Q: What does GGA-PBEsol give for Ca6SiGeN2 [Fm-3m]?
A: The volume is 21.4 Å³/atom.

Q: What does GGA-PBE give for berlinite (aluminum phosphate) (at 10 GPa)?
A: The calculated smallest direct gap is 6.262 eV.

Task: estimate the LDA result for Sr<sub>2</sub>ZrNbO<sub>6</sub> [P4/mmm] (at 8 GPa).
Answer: density of states within about 0.2 eV of the Fermi level 0.198 states/eV per atom

Task: estimate the revPBE result for 4H-silicon carbide (under biaxial strain of -2.4% in the (0001) plane).
Answer: volume 10.2 Å³/atom
As measured, unstrained SiC (R3m) has a volume of 10.35 Å³/atom (diffraction).

Task: estimate the mBJ result for ordered Ge<sub>0.75</sub>Si<sub>0.25</sub> [Cm] (under biaxial strain of -3% in the (001) plane).
Answer: calculated band gap 0.74 eV

Task: estimate the GGA-PBE result for cubic strontium zirconate.
Answer: volume 14.5 Å³/atom
Measurements on SrZrO3 (Pnma) find a volume of 13.79 Å³/atom (diffraction).

Task: estimate the GGA-PBE result for ScAlP<sub>2</sub> [P3m1] (keeping the GaAlP<sub>2</sub> lattice).
Answer: hole mass (harmonic mean over directions) 2.124 m_e

Q: What does PET-MAD-S 1.6 (machine-learned potential) give for SrMg<sub>2</sub>In [P4/mmm] (remark: doubtful: it relaxed to a cell whose proportions differ from the given one's by over 8%)?
A: The volume is 28.7 Å³/atom.

Q: What does r²SCAN give for KCaZrNbO<sub>6</sub> [F-43m] (remark: doubtful: it includes the strain energy of another functional's geometry)?
A: The formation energy is -3.14 eV/atom.

Q: What does LDA give for Na<sub>3</sub>BiO<sub>4</sub> [I-42m]?
A: The formation energy is -1.47 eV/atom.
In the lab, Na3BiO4 (P2/c) shows a formation enthalpy of -288 kcal/mol (298 K).

Q: What does GGA-PBE give for Pt<sub>7</sub>Au [Fm-3m]?
A: The density of states within about 0.2 eV of the Fermi level is 1.517 states/eV per atom.

Q: What does GGA-PBE give for ZnMnTe2 [Pmmm] (+2.25% biaxial strain in the (010) plane, other dimensions held)?
A: The density of states within about 0.4 eV of the Fermi level is 0.284 states/eV per atom and the largest spin moment on one atom is 4.073 μB.

Q: What does MACE-MPA-0 (machine-learned potential) give for ZrMoCN [R3m] (remark: without LO-TO splitting)?
A: The highest zone-center phonon frequency is 459 cm-1.

Task: estimate the PBE+SOC result for ordered Hf<sub>0.75</sub>Zr<sub>0.25</sub> [Pmm2] (at 2 GPa).
Answer: density of states within about 0.2 eV of the Fermi level 0.811 states/eV per atom and mean Fermi velocity 3.212 10⁵ m/s

Q: What does PBEsol+U give for Ba<sub>2</sub>ZrTiO<sub>6</sub> [P4mm] (remark: doubtful: the cell may not be fully relaxed)?
A: The calculated smallest direct gap is 2.525 eV.

Q: What does MACE-MPA-0+D3(BJ) (machine-learned potential) give for Li<sub>7</sub>Ag<sub>2</sub>N<sub>3</sub> [R-3m]?
A: The bulk modulus is 71 GPa.

Q: What does GGA-PBE give for ordered Hf<sub>0.25</sub>Ti<sub>0.75</sub>O<sub>2</sub> [Cm] (under biaxial strain of -0.75% in the (001) plane)?
A: The hole mass (harmonic mean over directions) is 1.479 m_e, the energy relative to the unstrained cell is 1.135 meV/atom and the mean in-plane stress, positive in tension is -1.845 GPa.

Task: estimate the GGA-PBE result for NbVO5 [Cm] (+4.5% shear strain between [010] and [100]).
Answer: mean electron effective mass 1.58 m_e

Task: estimate the PET-OMat-S (machine-learned potential) result for In<sub>8</sub>N<sub>7</sub>As [R3].
Answer: shear modulus (Hill average) 45.94 GPa, Young's modulus (Hill average) 119.2 GPa, elastic constant C11 149.6 GPa, elastic constant C12 62.12 GPa, elastic constant C13 73.22 GPa and elastic constant C33 172.3 GPa

Q: What does GFN1-xTB (tight binding) give for NbTi5C2N2 [C2]?
A: The bulk modulus is 213 GPa.

Q: What does PET-MAD-S 1.6 (machine-learned potential) give for tetragonal WSi2 [I4/mmm] (-3.6% uniaxial strain along [001]) (remark: without LO-TO splitting)?
A: The highest zone-center phonon frequency is 496 cm-1.
Experiment gives WSi2 (I4/mmm) a highest zone-centre phonon of 450 cm⁻¹ (film, Raman scattering).

Task: estimate the GW (G0W0 from PBE) result for HfSnS<sub>4</sub> [P3m1].
Answer: calculated band gap 2.21 eV

Q: What does PET-MAD-S 1.6+D3(BJ) (machine-learned potential) give for Al<sub>2</sub>Se<sub>2</sub>ClBr [Pmm2]?
A: The bulk modulus is 32 GPa.

Q: What does revPBE+D3(BJ) give for ordered AgCl<sub>0.5</sub>Br<sub>0.5</sub> [R-3m] (under biaxial strain of +1.5% in the (0001) plane)?
A: The volume is 22.2 Å³/atom.

Task: estimate the vdW-DF-C09 result for rock-salt AgCl [Fm-3m] (on the lattice of NaCl).
Answer: calculated smallest direct gap 2.999 eV
Experiment gives unstrained AgCl (Fm-3m) a smallest direct gap of 5.15 eV (single crystal, direct transition at zone centre).

Task: estimate the rev-vdW-DF2 result for Hf<sub>2</sub>Zr<sub>3</sub>S<sub>7</sub>Se<sub>3</sub> [P3m1] (under biaxial strain of +1.5% in the (0001) plane).
Answer: mean electron effective mass 0.76 m_e

Task: estimate the PBE+U result for FeCo3Ni8O16 [R3m].
Answer: volume 10.2 Å³/atom

Task: estimate the PBE+U result for ZnSn3O4 [P4mm] (at 3 GPa).
Answer: calculated smallest direct gap 1.221 eV

Q: What does r²SCAN give for Li<sub>3</sub>As<sub>2</sub>SbO<sub>6</sub> [C2/m] (remark: doubtful: it includes the strain energy of another functional's geometry)?
A: The formation energy is -1.30 eV/atom.

Q: What does LAK give for Ti<sub>2</sub>IrPdSi<sub>4</sub> [Pm] (under uniaxial strain of +1.5% in the [010] direction)?
A: The density of states within about 0.2 eV of the Fermi level is 0.448 states/eV per atom.

Q: What does MACE-MPA-0 (machine-learned potential) give for ScNiSb [F-43m] (on the lattice of LuNiSb)?
A: The lowest optical phonon at the zone centre (negative if imaginary) is 173.8 cm⁻¹.

Q: What does SevenNet-l3i5 (machine-learned potential) give for In<sub>2</sub>GeSiO<sub>7</sub> [Cm] (under biaxial strain of +3.6% in the (001) plane)?
A: The energy relative to the unstrained cell is 16.23 meV/atom and the mean in-plane stress, positive in tension is 5.562 GPa.